First-principles data

PET-OMat-S (machine-learned potential) predicts that Cd5HgS6 (P3m1) has a volume of 26.3 Å3/atom.
PET-OMat-S (machine-learned potential) gives Ni3Cu3In2 (R-3m) a ΔEf of 0.00 eV/atom.
DFT (PBEsol) predicts that Mn3Cu3ZnAl5 (P4mm) (+1.6% uniaxial strain along [100], other dimensions held) has an average nearest-neighbor distance of 2.567 angstrom, a minimum first-shell distance around Mn of 2.555 angstrom and a longest center-to-vertex distance in the Mn coordination polyhedron of 2.819 angstrom.
AM05 gives ZrNi3 (Pm-3m) (on the lattice of TiNi3) a largest local spin magnetic moment μ_spin of 0.000 Bohr magnetons.
DFT (PBE) predicts that B1 potassium fluoride (at 5 GPa) has an electron effective mass of 0.53 mₑ.
GW (G₀W₀@PBE) gives ordered Hf0.5Zr0.5O2 (Cmmm) (+4.5% shear strain between [100] and [010]) a calculated minimum vertical band gap of 5.180 eV.
PBE0@PBE predicts that ZrGeSiN4 (Cm) (remark: doubtful: the step to a band edge, which was taken from another method's bands, may not hold here) has a calculated band gap Eg of 2.12 eV.
DFT (PBEsol) gives Zn4HfSnO8 (P2/m) a volume of 11.6 Å3/atom.
DFT (r2SCAN) gives ThSbTe (P4/nmm) (+1% biaxial strain in the (001) plane) a strain component in the direction normal to (001) of -0.809 %.
DFT (PBE) gives Li2Mg (Cmcm) (on the lattice of Li2In) a B0 of 28 GPa.
GFN1-xTB (tight binding) gives β-Si3N4 (P63/m) (-1% uniaxial strain along [0001]) an E_strained − E_unstrained of 1.164 meV atom⁻¹ and a uniaxial stress (+ tensile, − compressive) of -3.303 GPa.
MACE-MPA-0+D3(BJ) (machine-learned potential) predicts that LaBiAl2O6 (P-3m1) has a ΔEf of -2.73 eV/atom.
DFT (PBEsol) predicts that LuOs2Si2 (I4/mmm) (-1.5% biaxial strain in the (100) plane) has a volume of 15.8 Å3/atom.
In the lab, Mg (P63/mmc) shows a volume of 23.79 Å³/atom (diffraction). DFT (PBE) predicts that fcc elemental magnesium has a volume of 23.0 Å3/atom.
DFT (PBE) predicts that a sheet of GeSe has an ionization potential of 4.53 eV.
DFT (PBEsol) gives delafossite CuRhO2 (-0.8% uniaxial strain along [1-100]) (remark: doubtful) an electron effective mass of 0.52 mₑ.